Calculated properties

LaCuAl6 intermetallic (P4/mmm, No. 123) was studied in r2SCAN meta-GGA, where its ρ_calc equals 3.937 g/cm3, its average nearest-neighbor distance ⟨d_NN⟩ equals 2.637 angstrom, its lattice parameter along the a axis equals 4.341 angstrom, its lattice parameter c equals 8.156 angstrom and its average Cu-site bond length (8 nearest neighbors) equals 2.547 angstrom.
Within HSE06 hybrid DFT, CsCuS (cesium copper sulfide) (Cmcm, No. 63) is found to have a ρ_calc of 3.223 g/cm3, an average nearest-neighbor distance ⟨d_NN⟩ of 2.600 angstrom, a lattice parameter along the a axis of 6.948 angstrom, a lattice parameter c of 5.623 angstrom and an average S-site bond length (2 nearest neighbors) of 2.153 angstrom.
Ti2Cu2C (titanium copper carbide) (R-3m, No. 166) was studied in r2SCAN meta-GGA, where its ρ_calc equals 6.050 g/cm3, its average nearest-neighbor distance ⟨d_NN⟩ equals 2.233 angstrom, its lattice parameter along the a axis equals 3.022 angstrom, its lattice parameter c equals 24.45 angstrom and its average Cu-site bond length (13 nearest neighbors) equals 2.831 angstrom.
Within DFT (PBEsol), Ba3Sc4O9 (barium scandium oxide) (R-3, No. 148) is found to have a ρ_calc of 5.388 g/cm3, an average nearest-neighbor distance ⟨d_NN⟩ of 2.181 angstrom, a lattice parameter along the a axis of 5.752 angstrom, a lattice parameter c of 23.74 angstrom and an average Sc-site bond length (6 nearest neighbors) of 2.121 angstrom.
Within DFT (PBEsol), Y2Cu2Te3S (Cm, No. 8) is found to have a ρ_calc of 6.074 g/cm3, an average nearest-neighbor distance ⟨d_NN⟩ of 2.533 angstrom, a lattice parameter along the a axis of 15.18 angstrom, a lattice parameter b of 4.110 angstrom, a lattice parameter c of 7.150 angstrom and an angle between the a and c axes of the conventional cell of 118.1 deg.
Within r2SCAN meta-GGA, Hf2HgI2Br2 (C2/m, No. 12) is found to have a ρ_calc of 7.089 g/cm3, an average nearest-neighbor distance ⟨d_NN⟩ of 2.940 angstrom, a lattice parameter along the a axis of 19.57 angstrom, a lattice parameter b of 3.579 angstrom, a lattice parameter c of 6.529 angstrom and an angle between the a and c axes of the conventional cell of 95.76 deg.
Within r2SCAN meta-GGA, MgWO4 (magnesium tungsten oxide) (I41/a, No. 88) is found to have a ρ_calc of 6.898 g/cm3, an average nearest-neighbor distance ⟨d_NN⟩ of 1.864 angstrom, a lattice parameter along the a axis of 4.937 angstrom, a lattice parameter c of 10.75 angstrom and an average nearest-neighbor distance around Mg (CN = 8) of 2.259 angstrom. As measured, MgWO4 (P2/c) has a density of 6.89 g/cm³.
Within DFT (PBEsol), YLaAl4 (F-43m) is found to have a ρ_calc of 4.447 g/cm3, an average nearest-neighbor distance ⟨d_NN⟩ of 2.970 angstrom, a lattice parameter along the a axis of 7.945 angstrom and an average La-site bond length (16 nearest neighbors) of 3.330 angstrom.
Y2Fe4SnSi3 (yttrium iron tin silicide) (Amm2, No. 38) was studied in r2SCAN meta-GGA, where its ρ_calc equals 5.940 g/cm3, its average nearest-neighbor distance ⟨d_NN⟩ equals 2.539 angstrom, its lattice parameter along the a axis equals 5.631 angstrom, its lattice parameter b equals 5.603 angstrom, its lattice parameter c equals 10.71 angstrom and its average Fe-site bond length (6 nearest neighbors) equals 2.472 angstrom.
Within r2SCAN+D3(BJ), BiSbSeTe2 (P2/m, No. 10) is found to have a ρ_calc of 6.905 g/cm3, an average nearest-neighbor distance ⟨d_NN⟩ of 2.999 angstrom, a lattice parameter along the a axis of 7.371 angstrom, a lattice parameter b of 4.246 angstrom, a lattice parameter c of 10.51 angstrom and an angle between the a and c axes of the conventional cell of 103.6 deg.
SrLaRu intermetallic (Cmcm, No. 63) was studied in DFT (PBEsol), where its ρ_calc equals 5.943 g/cm3, its average nearest-neighbor distance ⟨d_NN⟩ equals 2.987 angstrom, its lattice parameter along the a axis equals 3.945 angstrom, its lattice parameter b equals 23.77 angstrom, its lattice parameter c equals 3.904 angstrom and its average Ru-site bond length (2 nearest neighbors) equals 2.787 angstrom.
TiZn6Rh (Fm-3m) was studied in r2SCAN meta-GGA, where its ρ_calc equals 8.021 g/cm3, its average nearest-neighbor distance ⟨d_NN⟩ equals 2.709 angstrom, its lattice parameter along the a axis equals 7.661 angstrom and its average Zn-site bond length (12 nearest neighbors) equals 2.709 angstrom.
ZnCdHg3STe4 (Cm) was studied in r2SCAN meta-GGA, where its ρ_calc equals 6.880 g/cm3, its average nearest-neighbor distance ⟨d_NN⟩ equals 2.652 angstrom, its lattice parameter along the a axis equals 23.27 angstrom, its lattice parameter b equals 4.488 angstrom, its lattice parameter c equals 6.346 angstrom and its angle between the a and c axes of the conventional cell equals 105.7 deg.
Within DFT (PBEsol), Mg2Zn3CdSe4Te2 (P1, No. 1) is found to have a ρ_calc of 4.860 g/cm3, an average nearest-neighbor distance ⟨d_NN⟩ of 2.510 angstrom, a lattice parameter along the a axis of 7.273 angstrom, a lattice parameter b of 7.282 angstrom, a lattice parameter c of 7.308 angstrom and an average nearest-neighbor distance around Zn (CN = 4) of 2.525 angstrom.
Within HSE06 hybrid DFT, Li2Nb2Se3O (P3m1, No. 156) is found to have a ρ_calc of 5.990 g/cm3, an average nearest-neighbor distance ⟨d_NN⟩ of 2.476 angstrom, a lattice parameter along the a axis of 3.313 angstrom, a lattice parameter c of 13.20 angstrom and an average O-site bond length (6 nearest neighbors) of 2.339 angstrom.
ZnSbP (I212121, No. 24) was studied in r2SCAN meta-GGA, where its ρ_calc equals 5.333 g/cm3, its average nearest-neighbor distance ⟨d_NN⟩ equals 2.468 angstrom, its lattice parameter along the a axis equals 4.495 angstrom, its lattice parameter b equals 7.201 angstrom, its lattice parameter c equals 8.393 angstrom and its average Sb-site bond length (4 nearest neighbors) equals 2.657 angstrom.
FrBiBr6 (francium bismuth bromide) (R-3, No. 148) was studied in r2SCAN meta-GGA (remark: doubtful: two programs disagree under PBEsol), where its ρ_calc equals 5.041 g/cm3.
BaSrYAsO6 (F-43m, No. 216) was studied in r2SCAN meta-GGA, where its ρ_calc equals 6.013 g/cm3, its average nearest-neighbor distance ⟨d_NN⟩ equals 2.090 angstrom, its lattice parameter along the a axis equals 8.121 angstrom and its average Y-site bond length (6 nearest neighbors) equals 2.212 angstrom.
Within r2SCAN meta-GGA, Pt3AuAl8 (Pm-3m) is found to have a ρ_calc of 7.936 g/cm3, an average nearest-neighbor distance ⟨d_NN⟩ of 2.559 angstrom, a lattice parameter along the a axis of 5.933 angstrom, an average nearest-neighbor distance around Au (CN = 8) of 2.617 angstrom and an average nearest-neighbor distance around Pt (CN = 8) of 2.553 angstrom.
Within r2SCAN meta-GGA, Zn2NiCu intermetallic (P4/mmm, No. 123) is found to have a ρ_calc of 8.735 g/cm3, an average nearest-neighbor distance ⟨d_NN⟩ of 2.514 angstrom, a lattice parameter along the a axis of 2.653 angstrom, a lattice parameter c of 6.833 angstrom and an average Zn-site bond length (14 nearest neighbors) of 2.696 angstrom.
SrCuSi (strontium copper silicide) (I41md, No. 109) was studied in r2SCAN meta-GGA, where its ρ_calc equals 4.478 g/cm3, its average nearest-neighbor distance ⟨d_NN⟩ equals 2.670 angstrom, its lattice parameter along the a axis equals 4.307 angstrom, its lattice parameter c equals 14.33 angstrom and its average Si-site bond length (3 nearest neighbors) equals 2.438 angstrom.
ZrTi2Ni3Si3 (P3m1) was studied in HSE06 hybrid DFT, where its ρ_calc equals 5.599 g/cm3, its average nearest-neighbor distance ⟨d_NN⟩ equals 2.384 angstrom, its lattice parameter along the a axis equals 3.964 angstrom, its lattice parameter c equals 9.750 angstrom and its average Ni-site bond length (8 nearest neighbors) equals 2.431 angstrom.
Within HSE06 hybrid DFT, MgSc2SiO6 (I4/m, No. 87) is found to have a ρ_calc of 4.191 g/cm3, an average nearest-neighbor distance ⟨d_NN⟩ of 1.850 angstrom, a lattice parameter along the a axis of 5.134 angstrom, a lattice parameter c of 7.164 angstrom and an average Sc-site bond length (12 nearest neighbors) of 2.580 angstrom.
Within DFT (PBEsol), Mg2Hf5Zr3Zn2 intermetallic (Imm2, No. 44) is found to have a ρ_calc of 8.983 g/cm3, an average nearest-neighbor distance ⟨d_NN⟩ of 2.974 angstrom, a lattice parameter along the a axis of 4.457 angstrom, a lattice parameter b of 4.460 angstrom, a lattice parameter c of 25.02 angstrom and an average nearest-neighbor distance around Zr (CN = 12) of 3.073 angstrom.
Within r2SCAN meta-GGA, MgRh2CuB (magnesium rhodium copper boride) (P4/mmm, No. 123) is found to have a ρ_calc of 7.782 g/cm3, an average nearest-neighbor distance ⟨d_NN⟩ of 2.160 angstrom, a lattice parameter along the a axis of 4.083 angstrom, a lattice parameter c of 3.897 angstrom and an average Cu-site bond length (2 nearest neighbors) of 1.948 angstrom.
rock-salt HgS was studied in r2SCAN+rVV10, where its ρ_calc equals 9.365 g/cm3, its average nearest-neighbor distance ⟨d_NN⟩ equals 2.742 angstrom, its lattice parameter along the a axis equals 5.485 angstrom and its average Hg-site bond length (6 nearest neighbors) equals 2.742 angstrom. Experiment gives HgS (alpha, P3121) a density of 8.1 g/cm³ (298 K).
Within r2SCAN meta-GGA, CdSn2Se3 (P-3m1) is found to have a ρ_calc of 6.264 g/cm3, an average nearest-neighbor distance ⟨d_NN⟩ of 2.938 angstrom, a lattice parameter along the a axis of 4.200 angstrom, a lattice parameter c of 10.18 angstrom and an average Cd-site bond length (6 nearest neighbors) of 2.881 angstrom.
Within r2SCAN meta-GGA, Zr3CN2 (Cm) is found to have a ρ_calc of 6.818 g/cm3, an average nearest-neighbor distance ⟨d_NN⟩ of 2.307 angstrom, a lattice parameter along the a axis of 7.975 angstrom, a lattice parameter b of 3.185 angstrom, a lattice parameter c of 6.242 angstrom and an angle between the a and c axes of the conventional cell of 105.5 deg.
SbPO4 (Cmcm) was studied in HSE06 hybrid DFT, where its ρ_calc equals 4.230 g/cm3, its average nearest-neighbor distance ⟨d_NN⟩ equals 1.634 angstrom, its lattice parameter along the a axis equals 6.852 angstrom, its lattice parameter b equals 6.653 angstrom and its lattice parameter c equals 7.466 angstrom. When SbPO4 (P21/m) is measured, the density is 4.45 g/cm³ (X-ray density).
Within HSE06+D3, InIBr2 (Cm) is found to have a ρ_calc of 4.625 g/cm3, an average nearest-neighbor distance ⟨d_NN⟩ of 2.746 angstrom, a lattice parameter along the a axis of 7.033 angstrom, a lattice parameter b of 12.02 angstrom, a lattice parameter c of 7.191 angstrom and an angle between the a and c axes of the conventional cell of 108.4 deg.
Rb2SiH6 (Fm-3m, No. 225) was studied in r2SCAN meta-GGA, where its ρ_calc equals 2.553 g/cm3, its average nearest-neighbor distance ⟨d_NN⟩ equals 1.893 angstrom, its lattice parameter along the a axis equals 8.110 angstrom and its average nearest-neighbor distance around Rb (CN = 12) equals 2.898 angstrom. Experiment gives it a = 8.157 Å (powder X-ray diffraction).
cubic Li3Bi was studied in DFT (PBEsol), where its ρ_calc equals 5.202 g/cm3, its average nearest-neighbor distance ⟨d_NN⟩ equals 2.877 angstrom, its lattice parameter along the a axis equals 6.645 angstrom and its average nearest-neighbor distance around Bi (CN = 8) equals 2.877 angstrom. Experimentally, it has a density of 4.98 g/cm³ (cubic) and a = 6.721 Å (cubic BiF3 type).